Computed values

DFT-PBEsol run on NaLiPtH4 (I-4m2) (remark: doubtful: it includes the strain energy of another functional's geometry) finished: ΔH_mix relative to Na₂PtH₄ (I4/mmm) and Li₂PtH₄ (I4/mmm) = 26.64 meV per atom
HSE06@PBE run on ordered Cd₀.₅Zn₀.₅S₀.₅Se₀.₅(112̄0) surface (R3m), 4.1 Å film finished: electron affinity (EA) = 3.50 eV
GFN1-xTB (tight binding) run on Ti₃S₅Se, neutral titanium vacancy (next to 5 S and 1 Se) in a sheet, 27-atom cell (remark: doubtful: the average over energy may be far from the value at the Fermi level itself, and can even change the other way) finished: density of states within about 0.4 eV of the Fermi energy = 0.364 states/eV per atom
DFT-PBEsol run on Ta₂CuAl(110) surface (Pmmm), 9.2 Å film finished: mean NN distance = 2.694 Å, z_max − z_min of the slab's atomic positions = 7.508 Å, shortest interatomic contact = 2.651 Å
DFT-PBE run on SrAg₂ZrTe₄ (Cmm2), calcium at the silver position, 1 in 8 finished: total magnetic moment per cell = 0.960 μB, maximum local spin moment = 0.141 μB
DFT-r2SCAN run on CaHgAs (P6̄2m) finished: density of states within about 0.4 eV of the Fermi energy = 0.338 states/eV per atom
PBE+D3(BJ) run on WS₃ (P4/ncc) finished: cell volume per atom = 23.4 Å³/atom
rev-vdW-DF2 run on Zn₃GeO₄ (R3m), neutral zinc vacancy (3-fold site), 32-atom cell finished: calculated largest energy gap near the Fermi level = 0.622 eV, calculated HOMO-LUMO energy gap ΔEHL = 0.622 eV
PBE+D4 run on sinoite (Si₂N₂O), neutral nitrogen vacancy, 30-atom cell, from the pure elements (remark: doubtful: it includes the strain energy of another functional's geometry) finished: formation energy E_f = 5.59 eV
DFT-PBE run on ScTaGe₄(110) surface (F222), 8.9 Å film finished: mean NN distance = 2.630 Å, z_max − z_min of the slab's atomic positions = 8.106 Å, shortest interatomic contact = 2.593 Å
r2SCAN+D3(BJ) run on zinc-blende HgSe(110) surface, 8.8 Å film finished: electron affinity (EA) = 4.70 eV
DFT-PBE run on LiPd₂Cu (Fm3̄m), iron at the palladium position, 1 in 16 finished: density of states within about 0.4 eV of the Fermi energy = 0.534 states/eV per atom, spin polarisation near the Fermi level = -29.42 %, total magnetic moment per cell = 3.925 μB, maximum local spin moment = 3.190 μB
DFT-PBEsol run on CdI₂, aluminum at the cadmium position in a sheet, under +2.25% of biaxial strain in its plane, 14.3% Al finished: separation of the outermost nuclei along the surface normal = 3.345 Å, ⟨d⟩ from the doped site to its 6 NNs = 2.962 Å, relative variation of the area per atom = 0.000 %
HSEsol run on CaF₂ (Fm3̄m), lanthanum at the calcium position, 1 in 8 finished: calculated largest energy gap near the Fermi level = 8.942 eV, calculated HOMO-LUMO energy gap ΔEHL = 0.000 eV; vs measured: undoped CaF2 (Fm-3m): band gap 12.0 eV (approximate value)
DFT-PBE run on Fe2GeSi (P21), (100) surface, 13.7 Å film finished: work function Φ = 4.41 eV
DFT-r2SCAN run on orthorhombic PdSi, neutral antisite silicon on the palladium sublattice, 32-atom cell finished: mean radial shift ⟨Δr⟩ of the defect's first neighbours (negative if inward) = 0.029 Å, max. displacement of host atoms = 0.109 Å
r2SCAN+D3(BJ) run on ordered SnSSe₀.₅Te₀.₅ (P3m1), neutral tellurium vacancy, 24-atom cell, from the pure elements finished: formation energy E_f = 0.72 eV
DFT-HSE06 run on GaAl₂N₃ (P3m1), silicon at the aluminum position (site 2 of 2), 1 in 8 (remark: doubtful) finished: total magnetic moment per cell = 0.000 μB, maximum local spin moment = 0.000 μB
DFT-PBEsol run on Sr₂CuO₃(010) surface (Immm), 3.9 Å film finished: work function Φ = 3.44 eV
WC run on WAs₂(100) surface (C2/m), 16.0 Å film finished: density of states within about 0.2 eV of the Fermi energy = 0.582 states/eV per atom
HSE06@PBE run on ordered Al₁.₅Ga₀.₅O₃ (R3) finished: calculated band gap Eg = 6.32 eV; vs measured: Al1.5Ga0.5O3 (alloy, R-3c): band gap 7.88 eV (film, XPS energy-loss onset)
DFT-PBEsol run on LaTaO4 (Cmc21), (010) surface, 14.7 Å film finished: ionization potential = 6.32 eV
r2SCAN+D3(BJ)-ATM run on ZrS₂ (Pnma) finished: effective mass of electrons = 0.77 m_e
PET-OMat-S (machine-learned potential) run on AgAlSeTe (Cc) finished: formation enthalpy = -0.49 eV atom⁻¹